First-principles data

| Compound | Space group | Functional | V/N [A^3/atom] | observed |
|---|---|---|---|---|
| HT-lithium cobalt oxide | - | r2SCAN | 7.9 | volume 8.04 Å³/atom (298 K, diffraction) |
| Cs2FeScO4 | No. 5 | r2SCAN+U | 19.6 | - |
| NaAuF4 | I4/mcm | r2SCAN+rVV10 | 13.3 | volume 13.90 Å³/atom (diffraction) |
| CoFeF6 | No. 12 | r2SCAN+U | 13.0 | - |